{"formula": "hexagonal Pt6Si4Ta", "sg": "P-6m2", "xc": "PBEsol", "elastic stiffness constant C33 [GPa]": 288.8, "elastic stiffness constant C44 [GPa]": 53.87, "ν (Hill average)": 0.408, "aggregate compressional wave velocity V_P [km s⁻¹]": 4.354, "transverse wave speed c_T in a polycrystalline solid [km s⁻¹]": 1.717, "Debye temperature from elastic wave velocities [K]": 235.6}
{"formula": "rhombohedral Al2CaO6Ti", "sg": "R-3", "xc": "PBEsol", "n_e − n_o": -0.238}
{"formula": "Zr2GaC", "sg": "R-3m", "xc": "HSE06", "remark": "doubtful: it includes the strain energy of another functional's geometry", "formation energy from the elements [eV/atom]": -0.9}
{"formula": "cubic AgSnTa6", "sg": "Pm-3", "xc": "TPSS", "calculated E_g [eV]": 0.0}
{"formula": "BeO", "sg": "P42/mnm", "case": "-1% biaxial strain in the (110) plane", "measured": "unstrained BeO (P63mc): band gap 10.59 eV (ground-state structure, not zinc-blende)", "xc": "MGGAC", "calculated E_g [eV]": 8.6}
{"formula": "monoclinic InPdPt", "sg": "C2/m", "xc": "r²SCAN", "electronic density of states near the Fermi level (within about 0.2 eV) [states/eV per atom]": 0.303}
{"formula": "Ti4GaB2S", "sg": "P-6m2", "xc": "PBEsol", "formation energy from the elements [eV/atom]": -0.8}
{"formula": "monoclinic Cl2Cs2HfI4", "sg": "C2/m", "xc": "MS0", "formation energy from the elements [eV/atom]": -1.7}
{"formula": "rhombohedral Br6InNa2Sb", "sg": "R3", "xc": "DSH", "calculated E_g [eV]": 3.2}
{"formula": "tetragonal BaMgO2", "sg": "P4/mmm", "xc": "PBEsol", "atomic volume [Å^3/atom]": 16}
{"formula": "monoclinic RuW7", "sg": "C2/m", "xc": "HSE06", "electronic density of states near the Fermi level (within about 0.2 eV) [states/eV per atom]": 0.540}
{"formula": "monoclinic GeS3SeZn2", "sg": "Cm", "xc": "r2SCAN+SOC", "atomic volume [Å^3/atom]": 22}
{"formula": "tetragonal AlIn3P4", "sg": "I-42m", "case": "under biaxial strain of -1.6% in the (100) plane", "measured": "AlIn3P4 (alloy, P63mc): band gap 2.05 eV (nanostructure, 300 K, cathodoluminescence)", "xc": "HSE06", "calculated E_g [eV]": 2.0}
{"formula": "hexagonal BCl3", "sg": "P6_3/m", "case": "P = 3 GPa", "measured": "BCl3 (P63/m) at ambient pressure: volume 26.21 Å³/atom (diffraction)", "xc": "HSE06+D3", "atomic volume [Å^3/atom]": 22}
{"formula": "rhombohedral Ga3InP2Sb2", "sg": "R3m", "xc": "r2SCAN+SOC", "calculated E_g [eV]": 0.0}
{"formula": "tetragonal AuGa4Ru2", "sg": "I4/mmm", "xc": "BEEF-vdW", "atomic volume [Å^3/atom]": 17}